DFT results

AgLiCl₂ (R-3m, #166)
functional: a fit to the RPA's screening (on r2SCAN's bands)
range-separation parameter: 1.35 Å⁻¹

Ag₄SrBa (P6/mmm, #191), spin-orbit: if heavy
functional: r2SCAN meta-GGA
ρ(300 K) for 8 nm × 8 nm wire (r2SCAN, SOC-corrected where applicable): 27.2 μΩ·cm

Fe₇Te₆ (Cmm2, #35), double counting: fixed, bands: r2scan, kelvin: 600
functional: r2SCAN+DMFT at 600 K with a fixed double counting
relative change in resistivity for a tenfold reduction in the assumed scattering rate: 1 %
thermoelectric power factor S²σ of the paramagnetic phase at 600 K from DMFT: 0.5 μW/(cm K²)
κ_e(600 K) from paramagnetic DMFT: 3.7 W/mK

Al₂Hg₉Ge₄F₂₄ (P-1, #2), wavelength: 633, thickness: 10
functional: r2SCAN+D4
smallest eigenvalue of the plasma frequency tensor: 0.00 eV
principal plasma energy ratio ħω_p,mid/ħω_p,max: 0.99
energy width ΔE of the transparent range above the lowest plasmon resonance: 2.83 eV
reflectivity at 633 nm: 31 %
quasi-static Q_LSPR (−ε_1/ε_2) at 633 nm: 0.00
perceptual lightness L*: 62

SrNb₂O₆ (strontium metaniobate) (P2₁/c, #14)
functional: r2SCANh
computed band gap: 4.39 eV
expt.: band gap = 4.18 eV (powder, UV-vis diffuse reflectance absorption edge)

RhRuZrY₄N (C2, #5)
functional: DFT (PBEsol)
density: 6.67 g/cm3
energy above the lowest-energy combination of other phases: 79 meV/atom
Fermi-level density of states: 0.77 per eV per atom

Cu3Zn5Al3 (R3m)
functional: r2SCAN meta-GGA
density: 6.61 g/cm3
energy above the lowest-energy combination of other phases: 74 meV/atom
cohesion energy: 2.78 eV per atom
Fermi-level density of states: 0.21 per eV per atom

ZnMg₂Li₃As₃ (I-4m2, #119)
functional: r2SCAN meta-GGA
energy above the lowest-energy combination of other phases: 48 meV/atom
cohesion energy: 2.78 eV per atom

Al₂MnSb₂Te (P3m1, #156), gap: HSE06, wavelength: 248, thickness: 500
functional: an independent-particle absorption spectrum (r2SCAN+rVV10, shifted to HSE06's gap)
computed blueshift of the optical absorption onset from the electronic band gap: 0.28 eV
refractive index n (λ = 248 nm): 2.55
birefringence at a wavelength of 248 nm: 0.708

VTaO₅ (P4/n, #85)
functional: DD-r2SCANH with spin-orbit coupling
computed band gap: 3.98 eV

La₂SrO₄ (Fd-3m, #227)
functional: HSE06 hybrid DFT
ΔE_f: -3.25 eV per atom

Be₅Ge₂N₆ (P2₁2₁2, #18)
functional: HSE06 hybrid DFT
ΔE_f: -0.82 eV per atom

CsPdH3 (Immm)
functional: r2SCAN meta-GGA
r2SCAN electronic dielectric constant: 3.35

InBi₂K₃S₆ (R3m, #160)
functional: r2SCAN+rVV10
net magnetization: 0.00 μ_B/atom

Cd₂SeS (Pna2₁, #33)
functional: r2SCAN meta-GGA
incompressibility: 56 GPa

CsLuSnS4 (P-1)
functional: HSEsol, of the electrons alone, at long wavelengths
birefringence: 0.409
index of refraction (n): 2.117